{"compound": "monoclinic Pd2AlO6", "space_group": "P2/m, #10", "method": "r2SCAN", "ρ [g/cm³]": 6.20, "ΔE vs. competing phases [meV per atom]": 92, "cohesive energy [eV atom⁻¹]": 4.33, "total DOS at the Fermi energy [per eV per atom]": 0.34}
{"compound": "orthorhombic germanium diiodide (GeI2)", "space_group": "Fddd, #70", "method": "r2SCAN+rVV10", "calculated band-gap energy [eV]": 2.05, "experiment": "GeI2 (P-3m1): band gap 2.59 eV (optical measurement)"}
{"compound": "Ta6MoN7", "space_group": "P-6", "method": "r2SCAN", "shear modulus [GPa]": 251, "elastic modulus (E) [GPa]": 611}
{"compound": "monoclinic Ba23In16SnP32", "space_group": "P2, #3", "system": "no spin", "method": "HSEsol", "ρ [g/cm³]": 4.84}
{"compound": "monoclinic lithium stannate (Li2SnO3)", "space_group": "C2/m, #12", "method": "r2SCAN", "bulk modulus B [GPa]": 99}
{"compound": "rhombohedral Y2N", "space_group": "R-3m, #166", "method": "r2SCAN+rVV10", "magnetization M [μB/atom]": 0.00}
{"compound": "tetragonal CrIr3", "space_group": "I4/mmm, #139", "method": "r2SCAN", "shear modulus [GPa]": 207, "elastic modulus (E) [GPa]": 507}
{"compound": "tetragonal RbSrBi", "space_group": "P4/nmm, #129", "method": "HSE06", "calculated band-gap energy [eV]": 1.26}
{"compound": "tetragonal Zn3P2S8(111)", "space_group": "P-4n2, #118", "method": "r2SCAN", "valence band maximum below the vacuum level [eV]": 6.09}
{"compound": "monoclinic Ti2ClF7", "space_group": "C2/c, #15", "method": "r2SCAN", "bulk modulus B [GPa]": 22}
{"compound": "orthorhombic RbNaTiGeO5", "space_group": "Aem2, #39", "method": "r2SCAN", "shear modulus [GPa]": 30, "elastic modulus (E) [GPa]": 77}
{"compound": "tetragonal Sc3Hf4Co6", "space_group": "P4/m, #83", "method": "r2SCAN", "magnetization M [μB/atom]": 0.34}